At the HSE06 level, wolframite-type NiMoO4 in P2/c (-3% biaxial strain in the (001) plane) (remark: not the ground state; without LO-TO splitting) shows a highest zone-center phonon of 920 cm-1. As measured, unstrained NiMoO4 (P2/c) has a highest zone-centre phonon of 852 cm⁻¹ (polycrystal, 295 K, Raman spectroscopy).
At the MACE-MPA-0 (machine-learned potential) level, Fe7Al2 in P-3m1 (+3.6% biaxial strain in the (0001) plane, other dimensions held) (remark: without LO-TO splitting) shows a highest zone-center phonon of 310 cm-1.
According to rVV10, GeH3Cl in Cmc21, orthorhombic (at a pressure of 4 GPa) (remark: without LO-TO splitting) has a highest zone-center phonon of 2202 cm-1.
According to PET-OMat-S (machine-learned potential), WPt2Ni in I4/mmm (on the lattice of WRu2Ni) (remark: without LO-TO splitting) has a highest zone-center phonon of 239 cm-1.
At the PET-OMat-S (machine-learned potential) level, BaTiS3 in Cmmm, orthorhombic (remark: without LO-TO splitting) shows a highest zone-center phonon of 338 cm-1. Measurements on BaTiS3 (hexagonal room-temperature phase, P63cm) find a highest zone-centre phonon of 385 cm⁻¹ (300 K, polarized Raman).
According to PBEsol, Y3GaO6 in Cmc21, orthorhombic (remark: without LO-TO splitting) has a highest zone-center phonon of 657 cm-1.
At the PET-MAD-S 1.6+D3(BJ) (machine-learned potential) level, Hf2SnSe6 in P-3m1, trigonal ((0001) plane strained biaxially by +1.5%) (remark: without LO-TO splitting) shows a highest zone-center phonon of 260 cm-1.
According to PBEsol, AlN in Fm-3m (-1% biaxial strain in the (110) plane) (remark: without LO-TO splitting) has a highest zone-center phonon of 506 cm-1. Measurements on AlN (F-43m) find a highest zone-centre phonon of 646 cm⁻¹ (film, infrared spectroscopic ellipsometry).
According to MACE-MPA-0 (machine-learned potential), MgLa3Y2 in P4/mmm, tetragonal (-1.5% [110] uniaxial strain) (remark: without LO-TO splitting) has a highest zone-center phonon of 185 cm-1.
According to PBEsol, sphalerite (ZnS) (+2% [001] uniaxial strain) (remark: without LO-TO splitting) has a highest zone-center phonon of 280 cm-1. When unstrained ZnS (F-43m) is measured, the highest zone-centre phonon is 277 cm⁻¹ (Raman scattering at room temperature).
At the WC level, SrCdSi in P63/mmc, hexagonal (remark: without LO-TO splitting) shows a highest zone-center phonon of 281 cm-1.
At the PBEsol level, B7P2Bi3Sb2 in R3m (remark: without LO-TO splitting) shows a highest zone-center phonon of 745 cm-1.